First-principles data

## CaPdPtSc2 (Cmcm, #63)
MVS results
average DOS within approximately ±0.2 eV of the Fermi level: 0.660 states/eV per atom

## AgLa2LiO2Se2 (P-4m2, #115)
r²SCAN+D3(BJ)-ATM results
cell volume per atom: 19.3 Å³ per atom

## C3Ge2Mo (P3m1, #156)
DFT (r2SCAN) results
cell volume per atom: 12.3 Å³ per atom

## PtTa (P4/mmm, #123)
DFT (LDA) results
cell volume per atom: 15.5 Å³ per atom

## Al2Ba (Fd-3m, #227)
r²SCAN+rVV10 results
formation energy per atom: -0.26 eV atom⁻¹

## Cr2MnTi (F-43m, #216)
BEEF-vdW results
average DOS within approximately ±0.2 eV of the Fermi level: 0.739 states/eV per atom
average vF: 3.799 10⁵ m/s
G_VRH: 85.90 GPa
modulus of elasticity (Hill average): 227.5 GPa
C11: 396.7 GPa
C12: 124.7 GPa

## O4Sc2Sr (Ama2, #40), biaxial ε∥ = +0.5%, (010) plane
DFT (r2SCAN) results
cell volume per atom: 17.1 Å³ per atom

## GaInS2Te (Cc, #9)
DFT (r2SCAN) results
mean bond length at the Ga site for 4-fold coordination: 2.390 Å
mean bond length at the In site for 4-fold coordination: 2.576 Å

## CdS3Zn2 (I-4m2, #119), biaxial ε∥ = +1.5%, (001) plane
evGW0@r²SCAN results
computed Eg (direct): 3.037 eV

## RbKZn2Sb2 (P-3m1)
DFT-PBEsol results
electron effective mass m*: 0.05 mₑ

## AgGaTe2 (I-42d)
Hartree-Fock+SOC results
frequency of the highest optical mode at Γ in the computed cell: 207.7 cm^-1

## BiLu2O8Ta (C2, #5)
SevenNet-0 (machine-learned potential) results
G_VRH: 56.48 GPa
modulus of elasticity (Hill average): 149.1 GPa
νH: 0.320
aggregate compressional wave velocity VP: 4.728 km s⁻¹
aggregate shear-wave velocity VS: 2.434 km s⁻¹
elastic Debye temperature θD: 348.7 K

## Ba2ClP (R-3m, #166)
PBE0@PBE results
computed VBM–CBM gap: 2.52 eV

## Ag2LaSi2Sr (P-3m1, #164)
hybrid DFT (HSE06) results
remark: without LO-TO splitting
highest Γ-point phonon frequency: 270 cm^-1

## Cl2PtTe (P-1, #2)
rev-vdW-DF2 results
remark: doubtful
cell volume per atom: 23.6 Å³ per atom

## D019 InSc3
vdW-DF-cx results
computed VBM–CBM gap: 0.00 eV

## F2FeO2Pb2 (I4/mmm, #139)
PET-OMat-S (machine-learned potential) results
lowest optical phonon frequency at Γ (imaginary shown as negative): -36.07 cm^-1

## 4H-CSi
DFT-PBEsol results
lowest optical phonon frequency at Γ (imaginary shown as negative): 188.5 cm^-1
average ε∞: 7.195
long-wavelength refractive index n∞ averaged over polarisation directions: 2.682
optical birefringence (extraordinary minus ordinary): 0.059
experimental value: electronic permittivity 6.78 (4H, along c), refractive index 2.7 (4H); CSi (4-layer polytype, P63mc): size of the birefringence 0.0543 (doped, at 584 nm, interference fringes in a prism)

## In2Te5(I) (Cc)
rVV10 results
cell volume per atom: 36.0 Å³ per atom
experimental value: In2Te5 (C2/c): volume 35.19 Å³/atom (diffraction)

## BMg3N3 (P6_3/m, #176)
DFT-PBEsol results
static εr: 12.6

## Al2Ga2SiO8 (C2/m)
hybrid DFT (HSE06) results
computed VBM–CBM gap: 5.36 eV

## Al4CaGa3 (P4/mmm, #123)
hybrid DFT (HSE06) results
computed VBM–CBM gap: 0.00 eV

## Ga2SSe (R3m, #160), biaxial ε∥ = -1%, (0001) plane
HSE06+D3(BJ) results
computed Eg (direct): 2.514 eV

## Cu2LaNi3 (P6/mmm, #191), biaxial ε∥ = +2.4%, (0001) plane
r²SCAN+SOC results
cell volume per atom: 14.9 Å³ per atom

## Cd4Mg3S5Se2 (R3m, #160)
DFT (r2SCAN) results
lowest optical phonon frequency at Γ (imaginary shown as negative): 24.32 cm^-1
mean phonon thermal conductivity κph at a temperature of 300 K: 7.874 W/m-K
lattice thermal conductivity perpendicular to the c axis at 300 K: 9.542 W/m-K
c-axis lattice thermal conductivity at 300 K: 4.538 W/m-K
directionally averaged lattice thermal conductivity at 300 K without isotope scattering: 8.172 W/m-K

## alpha-quartz SiO2 (P3221)
DFT (r2SCAN) results
cell volume per atom: 12.7 Å³ per atom
experimental value: volume 12.58 Å³/atom (diffraction)

## IrMnNiPt (Pmmm, #47)
hybrid DFT (HSE06) results
average DOS within approximately ±0.2 eV of the Fermi level: 0.474 states/eV per atom
spin polarisation in the vicinity of the Fermi level: 3.40 %
maximum spin magnetic moment on a single atom: 4.223 Bohr magnetons

## VW (Fd-3m, #227)
PET-OMAD-S (machine-learned potential) results
total-energy difference E − E_Cmmm: -10.21 meV per atom

## MgSn5 (P-62m, #189), +2.25% strain applied along the [0001] axis
optB88-vdW results
average DOS within approximately ±0.2 eV of the Fermi level: 0.535 states/eV per atom
σ (uniaxial, tension positive): 0.995 GPa

## Sr4GeSeI2 (P2/m), on the lattice of Sr4GeTeI2
PET-OMat-S (machine-learned potential) results
lowest optical phonon frequency at Γ (imaginary shown as negative): 30.04 cm^-1

## Au (Cmcm, #63)
PET-MAD-S 1.6 (machine-learned potential) results
cell volume per atom: 17.8 Å³ per atom
experimental value: Au (Fm-3m): volume 16.88 Å³/atom (293 K, diffraction)

## AgHg2AlSe4 (I-42m)
DFT-PBEsol results
G_VRH: 16.11 GPa
modulus of elasticity (Hill average): 44.09 GPa
C11: 70.44 GPa
C12: 50.01 GPa
C13: 49.55 GPa
C33: 65.34 GPa